When Co$_7$Ti$_4$Si$_6$ (space group Im$\bar{3}$m, cubic) is calculated with r²SCAN, the formation energy per atom is -0.7 eV per atom.

When the (11-21) surface of 10H-SiC (space group P3m1) is calculated with r²SCAN (remark: may be polar), the surface energy per unit area is 3.3 J/m2. Experiment gives SiC (phase not stated) a mean surface energy of 2.8 J/m² (ceramic).

We ran Boltzmann equation in the hybrid HSE06 on lanthanum zirconate pyrochlore and found that its proportion of lattice thermal conductivity due to interband phonon tunnelling at 300 K (Boltzmann transport, HSE06) is 28.18 %, its HSE06 Boltzmann-transport lattice thermal conductivity anisotropy (highest/lowest direction) at 300 K is 1.00, its lowest principal lattice thermal conductivity (LTC) at 300 K from an HSE06 phonon BTE calculation is 2.10 W/(m·K), its average phonon linewidth as a percentage of frequency at 300 K from a BTE calculation at the HSE06 level is 5.74 % and its HSE06 lattice thermal conductivity κ$_{lat}$ at 300 K, averaged over x, y and z is 2.1 W/(m·K). As measured, it has a thermal conductivity of 2.41 W/(m K) (polycrystal, 98.75% dense, 295 K, laser flash).

We ran r²SCAN on Nb3Mo3SnSi (space group R3) and found that its total magnetic moment per atom is 0.0 μ_B/atom.

We ran r²SCAN on Ti2Mn4Al3 (space group P-3m1) and found that its modulus of rigidity (G) is 67 GPa and its E is 162 GPa.

We ran r²SCAN on AlLa$_3$Te$_6$ (space group Cmc2$_1$, orthorhombic) and found that its D$_{calc}$ is 5.50 g cm⁻³, its decomposition energy (negative if stable) is 17 meV per atom and its crystal binding energy relative to isolated atoms is 4.44 eV per atom.

When MgGeAs2 (space group I-42d) is calculated with at 0 K, r²SCAN+rVV10, the largest linear electro-optic coefficient at constant strain is 4.72 pm/V, the maximum clamped electro-optic figure of merit n³r is 147.4 pm/V and the max. n³r^S/ε (ε parallel to the field) is 12.32 pm/V.

We ran r²SCAN on TiGeSb (space group P4/nmm, tetragonal) and found that its D$_{calc}$ is 7.12 g cm⁻³, its decomposition energy (negative if stable) is 0 meV per atom, its crystal binding energy relative to isolated atoms is 4.13 eV per atom and its DOS at the Fermi level is 0.41 per eV per atom.

We ran HSE06 on Bi$_3$NdO$_4$Cl$_4$ (space group Pmm2, orthorhombic) (remark: 4f moments left out) and found that its total magnetic moment per atom is 0.0 μ_B/atom.

When Y2MgAg3 (space group P-3m1) is calculated with r²SCAN, the total magnetic moment per atom is 0.0 μ_B/atom.

We ran PBEsol, with the gap widened to HSE06's on zinc(II) selenide (ZnSe) and found that its electronic dielectric constant with a scissor shift to the HSE06 band gap is 6.2 and its static dielectric constant with the band gap corrected to the HSE06 value is 9.3.

We ran r²SCAN on the (131) surface of Y3CoO6 (space group Cmc21) (remark: may be polar) and found that its surface energy per unit area is 1.2 J/m2.

When SnMg$_2$GeN$_4$ (space group Pc, monoclinic) (temperature: 900, bands: hse06, carriers: electrons, doping: 19) is calculated with strained cells' levels (r²SCAN, without spin-orbit coupling), the electron DP constant is 3.2 eV.

We ran r²SCAN on barium peroxide (BaO$_2$) (space group Pa$\bar{3}$, cubic) and found that its high-frequency dielectric constant ε$_∞$ (r2SCAN) is 3.25.

When digallium pentatelluride (Ga$_2$Te$_5$) (space group I4/m, tetragonal) is calculated with HSEsol, the total magnetic moment per atom is 0.0 μ_B/atom.

When AlMg (space group P4/mmm, tetragonal) is calculated with linear response in r²SCAN, the λ$_{ep}$ is 0.42.